Computed values

Within GW (G₀W₀@PBE), ordered ZnSe₀.₅Te₀.₅ (space group #115) is found to have a theoretical lowest direct bandgap of 1.611 eV. Experimentally, ZnSe0.5Te0.5 (alloy, F-43m) has a band gap of 2.12 eV.

RbLaS₂ (space group #166) (+2.4% biaxial strain in the (10-10) plane, other dimensions held) was studied in HSE06@PBE, where its theoretical lowest direct bandgap equals 3.872 eV.

CdZn₃S₂Te₂ (space group #35) was studied in PBE+D3, where its theoretical lowest direct bandgap equals 0.806 eV.

LuYAl₂O₆ (space group #44) (on the lattice of LaYAl2O6) was studied in AM05, where its theoretical lowest direct bandgap equals 4.234 eV.

Within HSE06@PBE, InGa₂AlO₆ (space group #146) (+3.38% shear strain between [0001] and [11-20]) is found to have a theoretical lowest direct bandgap of 4.544 eV.

Within GGA-PBE, ZrGeSi₂O₈ (space group #12) (at 4 GPa) is found to have a theoretical lowest direct bandgap of 3.112 eV.

ordered GeS₀.₅Se₀.₅ (space group #31) was studied in HSE, where its theoretical lowest direct bandgap equals 1.746 eV. When GeS0.5Se0.5 (alloy, Pnma) is measured, the smallest direct gap is 1.38 eV (polarised absorption and photoreflectance).

Within HSE, CuGaO₂ (space group #194) (on the lattice of CuAlO2) is found to have a theoretical lowest direct bandgap of 3.671 eV. Measurements on CuGaO2 (Pna21) find an optical gap of 1.47 eV (at an unstated temperature, by diffuse reflectance, on a powder).